formula; space group; system; functional; remark; result; measured
YScCu2O4; P-3m1, No. 164; -; DFT (PBEsol); -; volume 13.8 Å³ per atom; -
Ca4Zn2Al; R-3m, No. 166; Al-site Hg (HgAl), 1 of 4 replaced; r2SCAN meta-GGA; -; "lattice constant a 5.189 Å; lattice constant c 25.37 Å; mean distance from the doped site to its 14 nearest neighbours 3.382 Å; change in volume per atom 0.474 %"; -
VMnAl2; P4/mmm, No. 123; Mn-site Ni (Ni_Mn), 1 of 8 replaced; r2SCAN meta-GGA; -; "density of states within about 0.4 eV of the Fermi level 0.620 states/eV per atom; spin polarisation near the Fermi level -12.56 %; net spin moment of the cell 21.44 μB; largest spin moment on one atom 2.868 μB"; -
Nb2WTiC4(11-20) surface; R3m, No. 160; 4.6 Å slab; HSE06 hybrid DFT; -; calculated band gap 0.00 eV; -
cubic perovskite NaNbO3; -; -; SevenNet-l3i5+D3(BJ) (machine-learned potential); -; volume 12.7 Å³ per atom; volume = 12.24 Å³/atom (diffraction)
VRu2Ga(110) surface; Fm-3m, No. 225; 6.3 Å slab; optB88-vdW; doubtful: it includes the strain energy of another functional's geometry; surface energy 2.46 J/m²; -
Zr5TaGe4; P4/m, No. 83; Ge-site Si (SiGe), 1 of 12 replaced; r2SCAN meta-GGA; -; "lattice constant a 7.074 Å; lattice constant c 3.769 Å; mean distance from the doped site to its 9 nearest neighbours 2.764 Å; change in volume per atom -0.339 %"; -
AgCuNiSn(010) surface; P21/m, No. 11; 4.3 Å slab; vdW-DF2; doubtful: it includes the strain energy of another functional's geometry; surface energy 0.32 J/m²; -
BeHg3Te4; I-42m, No. 121; Hg-site Cd (CdHg) (site 2 of 2), 1 of 12 replaced; r2SCAN meta-GGA; -; "lattice constant a 6.348 Å; lattice constant c 12.59 Å; mean distance from the doped site to its 4 nearest neighbours 2.826 Å; change in volume per atom -0.025 %"; -
WPtAu(100) surface; P4/nmm, No. 129; 4.2 Å slab; r2SCAN meta-GGA; -; surface energy 2.22 J/m²; -
SnZnS2; P63mc, No. 186; 2D slab, 4-layer-thick film; HISS; doubtful; work function 3.50 eV; -
La2Fe2CSi2; C2/m, No. 12; -; DFT (PBEsol); -; formation energy -0.65 eV per atom; -
ordered ZnS0.75Te0.25; Amm2, No. 38; Te-site Sb (SbTe), 1 of 4 replaced; DFT (PBEsol); doubtful; "net spin moment of the cell 0.259 μB; largest spin moment on one atom 0.050 μB"; -
MnCoO4; C2/m, No. 12; -; HSE06+D3(BJ); -; largest spin moment on one atom 2.803 μB; -
FeCoPt3Ni4; Cm; -; DFT (PBEsol); -; formation energy -0.11 eV per atom; -
KBe2BO3F2; R32, No. 155; K-site Ba (BaK), 1 of 4 replaced; DFT (PBEsol); -; substitution energy 0.84 eV; -
Sr4Ag4Te3SBr4; I4mm; -; PET-OMAD-S (machine-learned potential); doubtful: the cell and its end members may not have kept one structure; energy of mixing from SrAgTeBr and SrAgSBr in the P4/nmm structure -1.640 meV/atom; -
FeCuO3(0001) surface; R-3, No. 148; 4.5 Å slab; DFT (PBEsol); not the ground state; work function 5.29 eV; -
YAg2Si2; I4/mmm, No. 139; Y-site Ca (CaY), 1 of 5 replaced; r2SCAN+rVV10; -; density of states within about 0.4 eV of the Fermi level 0.220 states/eV per atom; -
Hf2MoPtSi2; Pmc21; (110) surface, 10.1 Å film; r2SCAN meta-GGA; -; work function 4.68 eV; -
Cs2RbAlCl6; Fm-3m, No. 225; neutral Cl self-interstitial (Cl_i), 30-atom simulation cell, with respect to the elemental phases; DFT (PBEsol); -; formation energy 0.77 eV; -
ordered Ge0.5Si0.5O2; P21/c, No. 14; -; r2SCAN meta-GGA; -; mean distance from Si to its 6 nearest neighbours 1.793 Å; -
Ca2Zn3Ga4Sn; P-4m2; neutral Ga vacancy (site 2 of 3), 30-atom cell, from the pure elements; PET-OMat-S (machine-learned potential); -; formation energy 0.95 eV; -
GaAlBAs3(010) surface; Imm2, No. 44; 11.3 Å slab; HSE06 hybrid DFT; -; surface energy 0.70 J/m²; -